Q: What does r²SCAN+rVV10 give for Sc_{Nb} (site 2 of 3) in Nb3S8W (space group Cm) (1 in 9)?
A: The density of states within about 0.4 eV of the Fermi level is 0.487 states/eV per atom.

Q: What does DD-r²SCANH give for I_{Br} in Ba2BrP7 (space group P2_1/m) (1 in 4)?
A: The calculated widest gap near the Fermi level is 2.679 eV and the calculated gap between filled and empty levels is 2.679 eV.

Task: estimate the GGA-PBEsol result for ordered Hg0.2Zn0.8Te (space group I-4m2).
Answer: elastic constant C13 39.36 GPa, elastic constant C33 66.38 GPa, elastic constant C44 28.88 GPa, Poisson's ratio (Hill average) 0.307, longitudinal speed of sound in a polycrystal 3.508 km/s and transverse speed of sound in a polycrystal 1.852 km/s

Task: estimate the PET-MAD-S 1.6 (machine-learned potential) result for the Ru (0001) surface (space group R-3m) (17.1 Å film).
Answer: surface energy 2.60 J/m2

Q: What does r²SCAN give for Zn substituting for Cu (site 2 of 3) in Ag3Cu3P2S8 (space group P1) (1 in 6)?
A: The calculated widest gap near the Fermi level is 0.454 eV and the calculated gap between filled and empty levels is 0.395 eV.
Experimentally, undoped Ag1.5Cu1.5PS4 (alloy, Pmn21) has a band gap of 2.37 eV (diffuse reflectance).

Q: What does SCAN give for HfMoN (space group P3m1)?
A: The density of states within about 0.4 eV of the Fermi level is 0.350 states/eV per atom.

Task: estimate the GGA-PBEsol result for Co25Pb2 (space group R-3m) (far pair) (remark: doubtful).
Answer: net spin moment of the cell 38.28 μB and interaction energy of the pair (negative for attraction) 0.001 eV

Task: estimate the GGA-PBEsol result for a (110) film of TiTaMnIr (about 9 Å thick) (remark: doubtful).
Answer: net moment 0.03 μB/atom

Q: What does HSE give for As_{Si} in sillimanite (Al2O5Si) (1 in 4)?
A: The calculated widest gap near the Fermi level is 2.530 eV, the calculated gap between filled and empty levels is 1.794 eV, the net spin moment of the cell is 1 μB and the largest spin moment on one atom is 0.205 μB.
Measurements on undoped Al2O5Si (Pnma) find a band gap of 9.1 eV (single crystal, XPS valence edge plus core-level electron energy loss onset).

Task: estimate the rVV10 result for As substituting for Se (site 1 of 3) in TaW3S2Se6 (space group P-6m2) (1 in 18).
Answer: substitution energy 1.57 eV

Q: What does HSE give for the N2Sc4Se3 (010) surface (space group C2/m) (5.5 Å film)?
A: The surface energy is 1.19 J/m2.

Task: estimate the MACE-MPA-0 (machine-learned potential) result for Ag2Cu5 (space group R-3m).
Answer: elastic constant C44 30.34 GPa, Poisson's ratio (Hill average) 0.352, longitudinal speed of sound in a polycrystal 4.234 km/s, transverse speed of sound in a polycrystal 2.022 km/s and elastic Debye temperature 281.1 K

Task: estimate the AM05 result for W_{Nb} (14-fold site) in NNb8 (space group P4_2/mnm) (1 in 32).
Answer: density of states within about 0.4 eV of the Fermi level 0.855 states/eV per atom

Task: estimate the r²SCAN+SOC result for a neutral B interstitial in Ta3W2Mo2P7 (space group P3m1) (42-atom cell).
Answer: density of states within about 0.4 eV of the Fermi level 0.369 states/eV per atom

Task: estimate the HSE result for Cs2HgF4 (space group I4/mmm).
Answer: energy of formation -2.28 eV/atom

Task: estimate the HSE result for the Cu4La3Ru2 (010) surface (space group C2/m) (4.2 Å film).
Answer: density of states within about 0.2 eV of the Fermi level 0.580 states/eV per atom